Calculated properties

tetragonal Fe5B2P [I4/mcm, #140]
functional: LAK
N(E) within ~0.4 eV of E_F: 0.492 states/eV per atom
spin polarization P close to the Fermi level: -46.46 %
maximum spin magnetic moment on a single atom: 2.592 μB
expt.: ordered moment = 1.73 μB (tetragonal, for Fe, magnetization)

trigonal Cr4Mo4CN7 [P3m1, #156], (0001) biaxial strain, ε = +1%
functional: r²SCAN
remark: doubtful
N(E) within ~0.4 eV of E_F: 0.579 states/eV per atom

Ta5NbC2N4 [Cm], +3% uniaxial strain along [001]
functional: r²SCAN
N(E) within ~0.4 eV of E_F: 0.218 states/eV per atom
strain energy: 13.36 meV per atom
uniaxial stress (+ tensile, − compressive): 12.30 GPa

orthorhombic ordered Ta0.25Nb0.75O2 [Cmmm, #65], under uniaxial strain of +1% in the [001] direction
functional: GGA-PBE
N(E) within ~0.4 eV of E_F: 0.478 states/eV per atom

trigonal ordered NbS0.25Se1.75 [P3m1, #156]
functional: GFN1-xTB (tight binding)
N(E) within ~0.4 eV of E_F: 1.063 states/eV per atom

MnFeP2 [Cm]
functional: AM05
N(E) within ~0.4 eV of E_F: 0.767 states/eV per atom
spin polarization P close to the Fermi level: -7.80 %
maximum spin magnetic moment on a single atom: 0.496 μB

trigonal V2Mo2S7Te [P3m1, #156]
functional: r2SCAN+rVV10
N(E) within ~0.4 eV of E_F: 0.248 states/eV per atom
spin polarization P close to the Fermi level: -34.27 %
maximum spin magnetic moment on a single atom: 0.983 μB

Hf2Zr3Ti3N8 [P2/m], -4.5% biaxial strain in the (001) plane
functional: GGA-PBE
N(E) within ~0.4 eV of E_F: 0.317 states/eV per atom

monoclinic GaMo4Se4S4 [Cm, #8], under uniaxial strain of -2.25% in the [001] direction
functional: GGA-PBEsol
remark: doubtful
N(E) within ~0.4 eV of E_F: 0.319 states/eV per atom
spin polarization P close to the Fermi level: -14.79 %

RhCo [Fd-3m]
functional: r²SCAN
N(E) within ~0.4 eV of E_F: 1.012 states/eV per atom
spin polarization P close to the Fermi level: -53.28 %
maximum spin magnetic moment on a single atom: 2.034 μB

hexagonal In9Co2K [P6/mmm, #191], (10-10) biaxial strain, ε = +3%
functional: GGA-PBEsol
N(E) within ~0.4 eV of E_F: 0.376 states/eV per atom
strain energy: 11.10 meV per atom
mean biaxial stress (tension positive): 2.684 GPa

monoclinic Ge9Si2C5 [Pm, #6]
functional: r²SCAN
N(E) within ~0.4 eV of E_F: 0.253 states/eV per atom

hexagonal NbW3S8 [P-6m2, #187], (0001) biaxial strain, ε = +1.5%
functional: GGA-PBE
remark: doubtful
N(E) within ~0.4 eV of E_F: 0.187 states/eV per atom

Y2CoGa8 [P4/mmm], +0.8% biaxial strain in the (110) plane
functional: GGA-PBE
N(E) within ~0.4 eV of E_F: 0.333 states/eV per atom

trigonal HgCd5Te6 [P-3m1, #164]
functional: LDA
remark: doubtful
N(E) within ~0.4 eV of E_F: 0.371 states/eV per atom

orthorhombic VTiW2O8 [Immm, #71], (001) biaxial strain, ε = +1.2%
functional: LDA+U
remark: not the ground state
N(E) within ~0.4 eV of E_F: 0.264 states/eV per atom
spin polarization P close to the Fermi level: 3.83 %
maximum spin magnetic moment on a single atom: 1.963 μB